Computed values

At the rev-vdW-DF2 level, alpha-Hf shows a mean atomic volume of 22.4 A^3/atom. In experiments on it, the volume is 22.35 Å³/atom (diffraction).
According to PBEsol, Ga2Y (space group #191) has a mean atomic volume of 20.2 A^3/atom. In experiments on it, the volume is 21.05 Å³/atom (diffraction).
At the PET-OMat-S (machine-learned potential) level, AlCu (space group #194) shows a mean atomic volume of 13.6 A^3/atom. In the lab, AlCu (C2/m) shows a volume of 14.03 Å³/atom (diffraction).
At the PET-OMAD-S (machine-learned potential) level, InScN2 (space group R3m) (remark: without LO-TO splitting) shows a highest Γ-point phonon frequency of 584 cm-1.